First-principles data

Ga4B3As7 (R3m), +1% biaxial strain in the (0001) plane
functional: DFT-HSE06
calculated electronic band gap: 0.96 eV

Ti2PdNiSi4 (Pm)
functional: DFT-HSE06
formation energy per atom: -0.56 eV atom⁻¹

Ti3MoRu3Co (P4mm), under biaxial strain of +2% in the (100) plane
functional: HSEsol
net magnetic moment μ: 0.30 μ_B/atom

SnGe7SeTe7 (Cm)
functional: PET-OMat-S (machine-learned potential)
G_Hill: 17.74 GPa
Young's modulus (Voigt–Reuss–Hill average): 44.35 GPa
Voigt-Reuss-Hill Poisson ratio ν_VRH: 0.250
aggregate compressional wave velocity VP: 3.028 km s⁻¹
transverse sound velocity vt of the polycrystalline aggregate: 1.748 km s⁻¹
θD from elastic constants: 189.0 K

Na2CoS2 (Ibam)
functional: optB88-vdW
N(E) within ~0.2 eV of EF: 0.886 states/eV per atom
near-EF spin polarization: -59.75 %
largest local spin magnetic moment μ_spin: 2.074 Bohr magnetons

BaAl4Se7 (C2/c)
functional: HSE12s
calculated smallest direct gap: 2.760 eV

As4GeS8 (F-43m)
functional: DFT-HSE06
formation energy per atom: -0.08 eV atom⁻¹

BaHg2P2 (P-3m1)
functional: DFT-HSE06
calculated electronic band gap: 0.00 eV

Al5As4Bi (I-4)
functional: DFT-r2SCAN
formation energy per atom: -0.48 eV atom⁻¹

titanium tritelluride (P21/m)
functional: M06-SX
calculated electronic band gap: 0.00 eV

SrAgTeF (P4/nmm)
functional: SOGGA
formation energy per atom: -1.92 eV atom⁻¹

LuNi2Si3 (I4/mmm)
functional: PET-OMat-S (machine-learned potential)
elastic stiffness c44: 87.59 GPa
Voigt-Reuss-Hill Poisson ratio ν_VRH: 0.264
aggregate compressional wave velocity VP: 5.759 km s⁻¹
transverse sound velocity vt of the polycrystalline aggregate: 3.262 km s⁻¹
θD from elastic constants: 440.4 K

TlNiInF6 (P312)
functional: DFT-PBEsol
remark: doubtful: two programs disagree under PBEsol
conduction-band effective mass: 3.11 m_e

Ti4Ir2Si3Ge (Imma)
functional: DFT-r2SCAN
N(E) within ~0.4 eV of EF: 0.487 states/eV per atom
energy relative to the Amm2 ordering: 3.835 meV atom⁻¹

Pd3Ta2S8 (P-3m1)
functional: TASK
conduction-band effective mass: 1.14 m_e

tetragonal CHN, 2 GPa
functional: HSE06+D3
calculated electronic band gap: 8.02 eV

CuCoRhF6 (P312)
functional: DFT-PBEsol
formation energy per atom: -1.36 eV atom⁻¹

SrPbCl6 (R-3)
functional: DFT-r2SCAN
calculated density: 3.383 g/cm³
mean nearest-neighbor separation: 2.607 angstrom
cell parameter a: 10.72 angstrom
lattice constant c: 7.512 angstrom
average distance from the Cl site to its first coordination shell: 2.554 angstrom

In3VO7 (R3m), under biaxial strain of +1% in the (0001) plane
functional: HSE06+BSE
binding energy Eb of the lowest-energy direct exciton: 1.388 eV
energy of the first bright exciton: 3.434 eV
real part of the complex refractive index at 589 nm with excitonic effects: 2.042

Fe3Cu4 (R3)
functional: MACE-MPA-0 (machine-learned potential)
G_Hill: 47.33 GPa
Young's modulus (Voigt–Reuss–Hill average): 127.1 GPa
elastic stiffness c11: 227.5 GPa
elastic stiffness c12: 101.0 GPa
elastic stiffness c13: 78.43 GPa
elastic stiffness c33: 241.7 GPa

AlGa2N3 (Cmc21)
functional: DFT (LDA)
calculated smallest direct gap: 2.826 eV
lab value: AlGa2N3 (alloy, P63mc): band gap 4.09 eV (film, photoluminescence peak)

BaCo2Si (P63/mmc), under biaxial strain of -2.4% in the (0001) plane
functional: DFT-PBEsol
remark: doubtful
magnetocrystalline anisotropy energy (MAE, easy axis positive): -0.019 meV atom⁻¹

SnSi3Te8 (C2)
functional: N12
formation energy per atom: -0.07 eV atom⁻¹

Ga2B4As3Sb3 (P3m1)
functional: r2SCAN+rVV10
V/N: 18.8 Å3/atom

RhCuPt3 (I4mm)
functional: DFT-r2SCAN
formation energy per atom: -0.01 eV atom⁻¹

AsS3F (Pc)
functional: HSE06+D3
remark: doubtful
conduction-band effective mass: 1.05 m_e

Pb6HgSTe6 (R3m)
functional: DFT-HSE06
calculated smallest direct gap: 1.041 eV

LiAgCrO4 (I-4)
functional: GW (G0W0@HSE06)
calculated smallest direct gap: 4.705 eV
median ħω of optical transitions: 8.481 eV

NiAuSn8 (C222), under biaxial strain of -2% in the (001) plane
functional: DFT-r2SCAN
V/N: 23.4 Å3/atom

In5N4P (R3m), [11-20] axis strained uniaxially by +2%
functional: DFT-HSE06
calculated electronic band gap: 0.00 eV

MgCdCl2 (C2/m)
functional: vdW-DF-C09
formation energy per atom: -1.52 eV atom⁻¹

MgIr2Sn2 (Pmmn)
functional: WC
N(E) within ~0.2 eV of EF: 0.417 states/eV per atom